Calculated properties

Calculations on Na substituting for Ba in cubic BaO₃Zr (1 of 8 replaced) with DFT (r2SCAN) yield a lattice parameter a of 4.199 angstrom, an average distance from the dopant site to its 12 nearest neighbors of 3.012 angstrom and a per-atom volume change ΔV/V_0 of -0.435 %. Calculations on Sr substituting for Ba (7-fold site) in Ba₃GaZn₃ in P-1 (1 of 12 replaced) with DFT (r2SCAN) yield a lattice parameter a of 5.118 angstrom, a lattice constant b of 6.179 angstrom, a lattice constant c of 15.14 angstrom, an average distance from the dopant site to its 7 nearest neighbors of 3.491 angstrom and a per-atom volume change ΔV/V_0 of -0.978 %. With DFT (PBEsol), we obtain for N substituting for O (5-fold site) in Cu₂La₂O₅ in Cm (1 of 20 replaced) a lattice parameter a of 7.644 angstrom, a lattice constant b of 15.90 angstrom, a lattice constant c of 5.326 angstrom, an average distance from the dopant atom to the nearest neighboring atom of 1.842 angstrom and a per-atom volume change ΔV/V_0 of 0.278 %. With DFT (r2SCAN), we obtain for Ni₃RuSi₈ in Fmmm a lattice parameter a of 7.694 angstrom, a lattice constant b of 7.694 angstrom and a lattice constant c of 10.85 angstrom. Calculations on Ta substituting for Nb (site 2 of 2) in AlNbO₄ in P2 (doped with 8.33% tantalum) with DFT (r2SCAN) yield a lattice parameter a of 5.924 angstrom, a lattice constant b of 5.330 angstrom, a lattice constant c of 9.631 angstrom, an average distance from the dopant site to its 4 nearest neighbors of 1.845 angstrom and a per-atom volume change ΔV/V_0 of -0.012 %. Calculations on Ge₅Si₄Sn in R3m with DFT (r2SCAN) yield a lattice parameter a of 3.999 angstrom and a lattice constant c of 49.15 angstrom. With DFT (r2SCAN), we obtain for B₂In₂PSb₃ in P-4m2 a lattice parameter a of 4.004 angstrom, a lattice constant c of 11.87 angstrom, a D_calc of 5.650 g/cc, an avg. NN distance r_NN of 2.422 angstrom and an average bond length from Sb to its 2 closest atoms of 2.359 angstrom. With DFT (r2SCAN), we obtain for Al₄CuPt in C2/m a lattice parameter a of 13.66 angstrom, a lattice constant b of 4.102 angstrom, a lattice constant c of 7.170 angstrom, a D_calc of 6.151 g/cc, an avg. NN distance r_NN of 2.509 angstrom and a conventional-cell β of 99.86 °. With DFT (r2SCAN), we obtain for P substituting for S (site 2 of 3) in AsCu₃S₄ in Pmn2₁ (1 of 16 replaced) a lattice parameter a of 7.363 angstrom, a lattice constant b of 6.405 angstrom, a lattice constant c of 6.139 angstrom, an average distance from the dopant site to its 4 nearest neighbors of 2.232 angstrom and a per-atom volume change ΔV/V_0 of 0.015 %. Calculations on Na3Ca3AlSb4 in P63mc with DFT (r2SCAN) yield a lattice parameter a of 10.03 angstrom and a lattice constant c of 7.608 angstrom. Experimentally, it has a = 10.012, c = 7.604 Å (200 K, diffraction). With r²SCAN+D3(BJ), we obtain for Sb₄Se₃ in C2/m a lattice parameter a of 7.126 angstrom, a lattice constant b of 4.116 angstrom and a lattice constant c of 27.09 angstrom. With DFT (r2SCAN), we obtain for F₅MgMo in C2/c (remark: not the ground state) a lattice parameter a of 8.612 angstrom, a lattice constant b of 6.394 angstrom and a lattice constant c of 7.506 angstrom. Calculations on Au substituting for Pt in Y4PtIn3 in P4/mmm (1 in 4) with DFT (r2SCAN) yield a lattice parameter a of 3.565 angstrom, a lattice constant c of 15.94 angstrom, an average distance from the dopant site to its 8 nearest neighbors of 3.060 angstrom and a per-atom volume change ΔV/V_0 of 0.630 %. Calculations on Hf substituting for Zr (14-fold site) in MgNZr₆ in P-1 (1 of 18 replaced) with DFT (r2SCAN) yield a lattice parameter a of 5.277 angstrom, a lattice constant b of 5.852 angstrom, a lattice constant c of 5.933 angstrom, an average distance from the dopant atom to the nearest neighboring atom of 2.241 angstrom and a per-atom volume change ΔV/V_0 of -0.261 %. Calculations on Hg substituting for In in AlAs₅In₄ in I-4 (1 of 16 replaced) with DFT (r2SCAN) yield a lattice parameter a of 9.506 angstrom, a lattice constant c of 6.013 angstrom, an average distance from the dopant site to its 4 nearest neighbors of 2.638 angstrom and a per-atom volume change ΔV/V_0 of -0.085 %. Calculations on Pt substituting for Pd in PdSn₃Sr₂ in Fmmm (1 of 4 replaced) with DFT (r2SCAN) yield a lattice parameter a of 9.391 angstrom, a lattice constant b of 9.438 angstrom, a lattice constant c of 16.26 angstrom, an average distance from the dopant site to its 3 nearest neighbors of 2.605 angstrom and a per-atom volume change ΔV/V_0 of -0.061 %. With DFT (r2SCAN), we obtain for CdHg₆Te₇ in Cm a lattice parameter a of 8.054 angstrom, a lattice constant b of 4.650 angstrom and a lattice constant c of 26.67 angstrom. Calculations on B₂La₂N₂NiRh in P-4m2 with DFT (r2SCAN) yield a lattice parameter a of 3.774 angstrom and a lattice constant c of 7.565 angstrom. Calculations on BCCuY in P4/nmm with DFT (r2SCAN) yield a lattice parameter a of 3.573 angstrom and a lattice constant c of 7.891 angstrom. With DFT (PBEsol), we obtain for As₂Cu₂U in P-3m1 a lattice parameter a of 4.002 angstrom and a lattice constant c of 6.470 angstrom. Calculations on Fe₂O₃ in R-3c with DFT (PBEsol) yield a lattice parameter a of 4.711 angstrom, a lattice constant c of 13.21 angstrom, a D_calc of 6.265 g/cc, an avg. NN distance r_NN of 1.871 angstrom and a minimum distance between any two atoms of 1.871 angstrom. Experimentally, Fe2O3 (α, R-3c) has a density of 5.24 g/cm³ (mineral). With DFT (r2SCAN), we obtain for Al₄Si in I4/m a lattice parameter a of 6.242 angstrom, a lattice constant c of 3.954 angstrom, a D_calc of 2.932 g/cc, an avg. NN distance r_NN of 2.784 angstrom and a minimum distance between any two atoms of 2.783 angstrom. Calculations on Lu2Ir2O7 in Fd-3m with DFT (r2SCAN) yield a lattice parameter a of 10.06 angstrom. When Lu2Ir2O7 (Fd-3m) is measured, a = 10.094 Å (pyrochlore, 1.5 K, neutron powder diffraction). Calculations on Ge₂N₄Si in P2₁/m with DFT (r2SCAN) yield a lattice parameter a of 7.877 angstrom, a lattice constant b of 3.020 angstrom, a lattice constant c of 7.900 angstrom, a D_calc of 4.660 g/cc, an avg. NN distance r_NN of 1.774 angstrom and a conventional-cell β of 119.6 °. With DFT (r2SCAN), we obtain for Co₄CuFePd₅Pt in Pm (remark: doubtful: the k-mesh, or the interpolation on it, may be too coarse) a lattice parameter a of 5.440 angstrom and a lattice constant b of 2.713 angstrom. Calculations on S substituting for O (5-fold site) in CsIO₃ in Pmn2₁ (1 of 18 replaced) with hybrid DFT (HSE06) yield a lattice parameter a of 6.836 angstrom, a lattice constant b of 4.761 angstrom, a lattice constant c of 6.914 angstrom, an average distance from the dopant atom to the nearest neighboring atom of 2.269 angstrom and a per-atom volume change ΔV/V_0 of 5.738 %. With DFT (r2SCAN), we obtain for La₅Pd₅Zn₂ in C2/m a lattice parameter a of 15.54 angstrom, a lattice constant b of 4.084 angstrom and a lattice constant c of 11.43 angstrom. Calculations on Cu substituting for Mn (site 3 of 3) in La2Mn3RhP4 in P-4m2 (1 in 9) with DFT (r2SCAN) (remark: doubtful: the cells may be in different spin or electronic states, so their differences needn't come from the stated change) yield a lattice parameter a of 3.946 angstrom, a lattice constant c of 11.52 angstrom, an average distance from the dopant site to its 4 nearest neighbors of 2.345 angstrom and a per-atom volume change ΔV/V_0 of 8.316 %. With DFT (r2SCAN), we obtain for SrMg5In2 in Immm a lattice parameter a of 4.593 angstrom, a lattice constant b of 8.519 angstrom, a lattice constant c of 10.91 angstrom, a D_calc of 3.414 g/cc, an avg. NN distance r_NN of 2.949 angstrom and a minimum distance between any two atoms of 2.866 angstrom. Calculations on Nb3In in Pm-3n with DFT (r2SCAN) yield a lattice parameter a of 5.306 angstrom. When it is measured, a = 5.303 Å (A15). With HSE06+D3, we obtain for I₃IrTe₆ in R-3c a lattice parameter a of 15.58 angstrom and a lattice constant c of 9.913 angstrom. With DFT (PBEsol), we obtain for HfTiSi2O8 in Pm a lattice parameter a of 4.410 angstrom, a lattice constant b of 2.891 angstrom and a lattice constant c of 9.018 angstrom.